First-principles data

Within OFR2, P_{C} (3-fold site) in Cr2Y2C3 (C2/m) (sublattice concentration 1/12) is found to have an electronic density of states near the Fermi level (within about 0.4 eV) of 0.628 states/eV per atom. Within optB88-vdW, Sr2Rh2GeSi (P4mm) is found to have an electronic density of states near the Fermi level (within about 0.4 eV) of 0.521 states/eV per atom. Within MACE-MPA-0 (machine-learned potential), ScGaIn4N6 (Pmm2) is found to have a polycrystalline transverse sound velocity of 2.867 km s⁻¹ and a Debye temperature (elastic) of 386.6 K. Within HSE06, the (10-10) surface of IrCo5 (P-62m) (15.1 Å film) (remark: doubtful: it includes the strain energy of another functional's geometry) is found to have an E_surf of 0.73 J/m^2. Experiment gives CdS (F-43m) a volume of 24.81 Å³/atom (diffraction). Within PBEsol, CdS (Cm) is found to have a V/N of 24.8 Å³/atom. Within r2SCAN+rVV10, MnCaOS (100) (Cmc21) (slab thickness = 5.6 Å) (remark: not the ground state) is found to have a valence band maximum below the vacuum level of 3.93 eV. Nb_{Mo}[0] (next to 8 W) in Mo3W4Nb2 (P-3m1) (periodic cell with 36 atoms) was studied in r2SCAN, where its mean outward relaxation of the nearest neighbours around the defect equals 0.022 Å and its maximum host-atom displacement equals 0.022 Å. Within r2SCAN, KH2CoPO5 (Pmn21) is found to have a unit-cell edge length a of 5.580 Å, a length of lattice vector b of 8.207 Å and a cell length c of 4.779 Å.